Calculated properties

- Sr2HfSnO6 (Fm-3m): PBE (remark: without LO-TO splitting) highest Γ-point phonon frequency 807 cm^-1
- cubic BaSnO3 (Pm-3m), under uniaxial strain of +1% in the [111] direction: vdW-DF2 lowest zone-centre optic mode frequency (negative when imaginary) 101.1 cm^-1
- ordered Ge0.5Si1.5C3 (Cm), -2% (001) biaxial strain: AM05 electronic density of states near the Fermi level (within about 0.2 eV) 0.168 states/eV per atom
- MgZnSn2O6 (R3): SevenNet-0 (machine-learned potential) cell volume per atom 11.8 Å³/atom
- Zn2ScAl3O8 (Cm): r²SCAN+rVV10 (remark: doubtful: it includes the strain energy of another functional's geometry) E_f -2.91 eV per atom
- PbTiO2Se (P4/mmm): r2SCAN (remark: doubtful: the gap is so narrow that the bands may be crossed or inverted) computed smallest valence-to-conduction band gap at the same k-point 0.109 eV
- ordered AlTe0.5Se0.5 (R3m): RPBE orientationally averaged effective hole mass (harmonic average) 0.361 m0
- NiMo3 (P2/m): SCAN electronic density of states near the Fermi level (within about 0.2 eV) 0.830 states/eV per atom, Fermi velocity averaged over the Fermi surface 3.687 10⁵ m/s
- L11 CoPt (R-3m): PBEsol electronic density of states near the Fermi level (within about 0.2 eV) 1.030 states/eV per atom, Fermi velocity averaged over the Fermi surface 4.036 10⁵ m/s, spin polarization P close to the Fermi level -64.53 %, largest local magnetic moment (spin contribution) 1.853 Bohr magnetons, unscreened plasma energy averaged over polarisation directions 6.943 eV, Drude ħω_p (ab-plane component) 7.557 eV [measured: CoPt (CuAuI type, P4/mmm): ordered moment = 1.6 μB (for Co, ordered)]
- ScInGa2O6 (P-3m1): LDA lowest zone-centre optic mode frequency (negative when imaginary) 98.54 cm^-1
- Sn4CSi3 (Pmm2): PET-OMat-S (machine-learned potential) shear modulus (VRH average) 31.61 GPa, aggregate Young's modulus Y (VRH) 81.02 GPa, isotropic Poisson ratio (VRH) 0.282, empirical Vickers hardness estimate 4.773 GPa, polycrystalline longitudinal sound velocity 4.653 km/s, vt (polycrystal) 2.565 km/s
- Mg3Li2Au (P-3m1), +1.5% (10-10) biaxial strain: PBE+D3 cell volume per atom 18.2 Å³/atom
- hexagonal InN, -0.75% (10-10) biaxial strain: GFN1-xTB (tight binding) (remark: without LO-TO splitting) highest Γ-point phonon frequency 436 cm^-1 [measured: InN (F-43m): highest zone-centre phonon = 457 cm⁻¹ (film, Raman scattering)]
- InAlAsBi (P3m1): PBE lowest zone-centre optic mode frequency (negative when imaginary) 27.10 cm^-1
- HfNi2Si2 (I4/mmm), +2% (100) biaxial strain: PBEsol cell volume per atom 13.5 Å³/atom
- BaPbTi2O6 (Pmm2), +1.5% biaxial strain in the (100) plane: AM05 (remark: doubtful: it relaxed to a cell whose proportions differ from the given one's by over 8%) E_strain 2.530 meV/atom, average of the two in-plane principal stresses (tension taken as positive) 2.263 GPa
- GeSSe (P3m1): LDA cell volume per atom 20.0 Å³/atom
- MgHgZn3S5 (R3m): PW91 me* 0.15 m0
- TiO2 (P4_2/mnm), fixed VO2 cell: PET-OMAD-S (machine-learned potential) lowest zone-centre optic mode frequency (negative when imaginary) 99.21 cm^-1
- FePtPd6 (P4/mmm), fixed FePtNi6 cell: RPBE total magnetic moment per atom 0.52 μB/atom
- Ca3ZnO4 (P-6m2): MACE-MPA-0 (machine-learned potential) bulk modulus 85 GPa
- Li14Fe2O9 (P1): PBE+U largest local magnetic moment (spin contribution) 3.630 Bohr magnetons
- Li2PtC2 (P-3m1): LAK computed band gap 0.30 eV
- C (Fd-3m): HSE06 computed band gap 5.32 eV [measured: band gap = 5.47 eV (diamond)]
- WV6N7 (R-3): r2SCAN E_f -1.01 eV per atom
- SrGa2TiO6 (R32), fixed SrAl2TiO6 cell: LDA computed smallest valence-to-conduction band gap at the same k-point 2.016 eV
- ordered Sn0.25Si0.25Ge0.5 (R3m): PBE E_f 0.09 eV per atom
- ordered Sn0.25Si0.75O2 (Pmm2), under uniaxial strain of +2% in the [001] direction: HSE06 computed band gap 4.79 eV
- K2OsF5Br (I4mm): HSE06 largest local magnetic moment (spin contribution) 1.647 Bohr magnetons
- α-cristobalite SiO2 (P41212): MACE-MPA-0 (machine-learned potential) energy relative to the I-4m2 phase -27.75 meV/atom
- CsBiF4 (R-3m): LDA orientationally averaged effective hole mass (harmonic average) 1.677 m0
- CoPd (R-3m), at 3 GPa: SevenNet-0 (machine-learned potential) cell volume per atom 13.2 Å³/atom